Computed values

RPBE gives orthorhombic BeAl₂O₄ (beryllium aluminate) [Pnma] an E_f of -2.74 eV atom⁻¹. In the lab, it shows a formation enthalpy of -2301 kJ/mol (298 K, Kubaschewski's thermochemical tables).
PBE+D3 predicts that chalcopyrite silver gallium sulfide [I-42d] has a highest Γ phonon frequency (with NAC) of 383 cm^-1.
SCAN gives iseite (Mn₂Mo₃O₈) a cell length a of 5.774 Å and a c-axis length of 10.204 Å. Experimentally, Mn2Mo3O8 (P63mc) has a = 5.801, c = 10.273 Å (298 K, X-ray powder diffraction).
DD-r2SCANH with spin-orbit coupling gives chalcopyrite copper aluminum diselenide (based on the r2SCAN crystal structure) a calculated bandgap of 2.48 eV. Experimentally, it has a band gap of 2.71 eV (chalcopyrite).
r2SCAN+D3 predicts that L12 ZrRh₃ has a cell length a of 3.911 Å. Experiment gives it a = 3.928 Å (Cu3Au-type, zirconium-rich limit of homogeneity range).
AM05 predicts that skutterudite cobalt triarsenide has a cell length a of 8.139 Å. Measurements on it find a = 8.204 Å.
GGA-PBE predicts that CaWO4 [I41/a] has a highest Γ phonon frequency (with NAC) of 892 cm^-1.
r²SCAN gives beta-germanium nitride a cell length a of 8.061 Å and a c-axis length of 3.088 Å. When it is measured, a = 8.038, c = 3.074 Å (powder).
r2SCANh predicts that cubic Dy₂O₃ (dysprosium oxide) [Ia-3] has a cell length a of 10.582 Å. As measured, Dy2O3 (Ia-3) has a = 10.65 Å (D5_3 (bixbyite type), diffraction).
GGA-PBEsol gives Rb2Cu2TiS4 [P42/mcm] a cell length a of 5.522 Å and a c-axis length of 13.104 Å. In experiments on Rb2Cu2TiS4 (P42/mcm), a = 5.605, c = 13.154 Å (153 K, X-ray diffraction).
RPBE predicts that rhombohedral Cr₂(SO₄)₃ (chromium(III) sulfate) [R-3] has a cell length a of 8.357 Å and a c-axis length of 22.538 Å. Experimentally, it has a = 8.132, c = 21.943 Å (hexagonal).
vdW-DF-cx predicts that orthorhombic calcium chloride [Pnnm] has a cell length a of 6.160 Å, a b of 6.458 Å and a c-axis length of 4.127 Å. In experiments on it, a = 6.261, b = 6.429, c = 4.167 Å (298 K, X-ray powder diffraction, on the paper's own axes).
PBE0 predicts that gamma'-Bi₂MoO₆ has a calculated bandgap of 4.77 eV. In the lab, Bi2MoO6 (Pca21) shows a band gap of 2.7 eV (direct, approximate).
r²SCAN predicts that cubic GdB₆ (gadolinium hexaboride) [Pm-3m] has a volume per atom of 9.8 A^3/atom. As measured, it has a volume of 9.93 Å³/atom (diffraction).
PBE+U predicts that hübnerite (manganese tungstate) has a cell length a of 4.895 Å, a b of 5.866 Å, a c-axis length of 5.059 Å and a β of 91.27 °. As measured, MnWO4 (P2/c) has a = 4.83, b = 5.76, c = 4.998 Å (300 K, neutron powder diffraction, on the paper's own axes).
vdW-DF-cx predicts that Al (aluminum) has an orientation-averaged shear modulus G of 31.6 GPa, an isotropic Young's modulus of 83.9 GPa, an isotropic Poisson ratio ν of 0.327, an elastic modulus C11 of 118 GPa, an elastic modulus C12 of 62.1 GPa and an elastic modulus C13 of 62.1 GPa. In experiments on it, the shear modulus is 26.2 GPa (high purity, annealed), the Young's modulus is 70 GPa (fcc), the Poisson's ratio is 0.34 (pure, soft), the C11 is 107.3 GPa (fcc, single crystal) and the C12 is 62 GPa (fcc, single crystal, 298 K).
r2SCAN+D4 predicts that zinc-blende aluminum phosphide has an E_f of -0.73 eV atom⁻¹. Experimentally, AlP (F-43m) has a formation enthalpy of -0.8628 eV/atom (single crystal, 298 K).
r²SCAN gives CaTiSiO5 [C2/c] a bulk modulus B of 136 GPa. In the lab, it shows a bulk modulus of 131.4 GPa (titanite A2/a, isothermal, high-pressure A2/a phase, fit to data above 3.6 GPa, K' fixed at 4, high-pressure X-ray diffraction).
GGA-PBEsol gives Heusler Pd₂HfIn an E_f of -0.72 eV atom⁻¹.
RPBE gives hexagonal Ni₂Mo₃O₈ [P6₃mc] a volume per atom of 11.4 A^3/atom.
HSEsol predicts that tetragonal zirconia has a cell length a of 3.565 Å and a c-axis length of 5.133 Å. Experiment gives it a = 5.11 Å (tetragonal, face-centred fluorite-type cell).
r²SCAN predicts that alpha-germanium telluride has a binding energy per atom relative to free atoms of 3.10 eV atom⁻¹. Experiment gives it a cohesive energy of 589 kJ/mol (heats of formation).
GGA-PBEsol gives MoSi2-type Hf₂Cu a cell length a of 3.137 Å and a c-axis length of 11.003 Å. Experiment gives it a = 3.17, c = 11.133 Å (X-ray powder diffraction).
revTPSS gives CuAu-type NbIr a cell length a of 2.844 Å and a c-axis length of 3.861 Å. In the lab, it shows a = 2.848, c = 3.863 Å (diffraction).